DFT results

AlGaN2 in P3m1, trigonal
functional: MACE-MPA-0+D3(BJ) (machine-learned potential)
volume per atom: 11.0 Å^3/atom

AgBiTe2 in R3m
functional: DFT-LDA
volume per atom: 34.9 Å^3/atom
measured: AgBiTe2 (P-3m1): volume 29.89 Å³/atom (diffraction)

SrRuFeO6 in P-31c, trigonal
functional: DFT (PBEsol)
remark: doubtful: a reported test of magnetic order or of stability may not show what is said of it
energy relative to the ordered P312 structure: -0.452 meV per atom

SrZrTeO6 in P312, trigonal
functional: DFT (PBEsol)
theoretical energy band gap: 2.69 eV

Ni8AuInSn2 in P3m1, trigonal
functional: r2SCAN meta-GGA
density of electronic states g(E) within roughly 0.4 eV on either side of the Fermi level: 0.798 states/eV per atom

Sc3InN4 in C2/c, monoclinic
functional: r2SCAN meta-GGA
electron effective mass m*: 0.43 m₀

Cd2SnGeP3As in Pm
functional: MACE-MPA-0 (machine-learned potential)
incompressibility: 54 GPa

Hf2VMoN2 in Amm2, orthorhombic
functional: DFT (PBEsol)
density of electronic states g(E) within roughly 0.2 eV on either side of the Fermi level: 0.659 states/eV per atom

As3Cl14Br in I4/m, tetragonal
functional: r²SCAN0
theoretical direct gap E_g,dir: 2.593 eV

Sb2Ga2SSe5 in Cm, monoclinic, -0.75% uniaxial strain along [001]
functional: r²SCAN+D3(BJ)
ΔE vs. the undeformed cell: 0.315 meV per atom
uniaxial tensile stress (negative in compression): -0.499 GPa

orthorhombic LaTaO4, +3% uniaxial strain along [100], other dimensions held
functional: HSE06 hybrid DFT
theoretical direct gap E_g,dir: 4.836 eV

SnSe in I4/mmm, tetragonal
functional: OFR2
theoretical energy band gap: 0.00 eV
measured: SnSe (orthorhombic layered, Pnma): band gap 0.98 eV (80 K, optical absorption)